Simulation summary

cubic Al₂Pd (Fm3̄m)
functional: PBEsol
remark: without LO-TO splitting
ω_max(Γ): 283 1/cm

CsCl-type YZn, +2% biaxial strain in the (111) plane, other dimensions held
functional: PET-MAD-S 1.6 (machine-learned potential)
remark: without LO-TO splitting
ω_max(Γ): 141 1/cm

zinc-blende AsIn, -1.6% biaxial strain in the (001) plane
functional: r²SCAN+D3(BJ)
remark: without LO-TO splitting
ω_max(Γ): 220 1/cm
experiment: unstrained AsIn (zinc blende, F-43m): highest zone-centre phonon = 218.7 cm⁻¹ (300 K, micro-Raman backscattering)

cubic ordered Sc₀.₇₅Al₀.₂₅N (P4̄3m), -0.75% uniaxial strain along [110]
functional: PBEsol
remark: without LO-TO splitting
ω_max(Γ): 631 1/cm